Simulation summary

DFT-LDA predicts that hexagonal ordered VW0.5Mo0.5S4 [P-6m2, no. 187] (+1.5% biaxial strain in the (0001) plane) has a density of states N(E) averaged over approximately E_F ± 0.4 eV of 0.395 states/eV per atom and a highest spin magnetic moment among all atomic sites of 0.000 μB. HSE06@PBE gives monoclinic Ga3PAs2 [Cm, no. 8] a computed lowest direct band-gap energy E_dir of 1.320 eV. DFT (PBE) predicts that trigonal ordered Ge0.5SiSn0.5C [P3m1, no. 156] (remark: doubtful: it includes the strain energy of another functional's geometry) has an E_form of 0.5 eV atom⁻¹. DFT (PBEsol) predicts that rhombohedral CsPbCl3 [R3m, no. 160] (remark: without LO-TO splitting) has a highest Γ-point phonon frequency of 139 cm-1. r2SCAN meta-GGA gives tetragonal ordered Y3In0.5Al0.5N4 [P-42m, no. 111] a hole conductivity effective mass (directional harmonic mean) of 1.604 m₀. RPBE predicts that fcc Ni has a density of states N(E) averaged over approximately E_F ± 0.2 eV of 1.704 states/eV per atom, a ⟨v_F⟩ of 2.801 10⁵ m/s, a spin polarization near the Fermi level of -79.37 %, a Hill shear modulus of 90.47 GPa, a Young's modulus (Voigt–Reuss–Hill average) of 232.4 GPa and a c11 of 256.5 GPa. Measurements on Ni (Fm-3m) find a shear modulus of 77 GPa, a Young's modulus of 210 GPa (approximate) and a C11 of 250.8 GPa (10 MHz pulse-echo). HSE06 hybrid DFT predicts that a 2D form of GaS (on the lattice of GaSe) has an ionisation energy of 6.6 eV. PET-MAD-S 1.6 (machine-learned potential) gives cubic ordered Si0.875Ge0.125 [P-43m, no. 215] (-1.2% biaxial strain in the (001) plane) a volume per atom of 20 Å³/atom. HSEsol gives monoclinic PtP2 [C2/c, no. 15] (on the lattice of NiP2) a computed band gap of 0.6 eV. DFT (PBEsol) predicts that rhombohedral ordered AlIn0.5Ga0.5O3 [R3, no. 146] (on the lattice of Sc2InGaO6) has a computed band gap of 1.9 eV. r2SCAN meta-GGA predicts that rhombohedral ordered Mg0.5Zn0.5HfO3 [R3, no. 146] (-1.6% biaxial strain in the (0001) plane) has an average electron effective mass of 1.56 m₀. DFT (PBE) gives monoclinic ordered W0.5Mo0.5N [C2/m, no. 12] a volume per atom of 10 Å³/atom. PBE+D3(BJ) predicts that hexagonal InS [P6_3/mmc, no. 194] (started as NiAs type) has a crystallographic density D_x of 5.533 g/cc, a mean nearest-neighbour distance of 2.813 Å, a lattice parameter along the a axis of 3.807 Å, a unit cell dimension c of 7.024 Å and a smallest separation between any indium atom and another atom of 2.813 Å. As measured, InS (Pnnm) has a density of 5.18 g/cm³. PET-MAD-S 1.6 (machine-learned potential) gives C15 CaAl2 [Fd-3m, no. 227] (at 0.5 GPa) a volume per atom of 21 Å³/atom. Experiment gives CaAl2 (Fd-3m) at ambient pressure a volume of 21.49 Å³/atom (diffraction). r2SCAN meta-GGA predicts that rhombohedral ordered Hg0.5Mg0.5Te [R3m, no. 160] has a Hill shear modulus of 13.53 GPa, a Young's modulus (Voigt–Reuss–Hill average) of 36.34 GPa, a c11 of 62.05 GPa, a c12 of 30.51 GPa and a c13 of 25.20 GPa. DFT (PBE) predicts that orthorhombic Ga2PCl [Pmn2_1, no. 31] (remark: doubtful: the gap is so narrow that the bands may be inverted) has an average electron effective mass of 0.31 m₀. DFT (PBE) gives AgCu3Ni2Sn2 [Amm2] (-3% biaxial strain in the (010) plane) a longest Sn bond length in the first coordination shell of 3.040 Å and a strain along the (010) plane normal of 5.936 %. PET-OMat-S (machine-learned potential) predicts that Ni2GeSi [P21] has an E_form of -0.3 eV atom⁻¹. AM05 predicts that Hg2SeTe [P3m1] (on the lattice of Cd2SeTe) (remark: without LO-TO splitting) has a highest Γ-point phonon frequency of 174 cm-1. PBE0 predicts that rhombohedral GeZnO2 [R-3m, no. 166] has a computed lowest direct band-gap energy E_dir of 2.067 eV. DFT (PBEsol) gives monoclinic TaVO5 [P2/m, no. 10] (at 10 GPa) a computed band gap of 0.4 eV. vdW-DF-cx gives monoclinic ordered Sn0.25Ge0.75Se [Cm, no. 8] a volume per atom of 25 Å³/atom. r2SCAN meta-GGA gives cubic TlSnF3 [Pm-3m, no. 221] a computed lowest direct band-gap energy E_dir of 1.719 eV. DFT (PBE) gives orthorhombic ordered Mg0.25Cd0.5Zn0.25O [Amm2, no. 38] (-2.4% biaxial strain in the (001) plane) a computed band gap of 0.4 eV.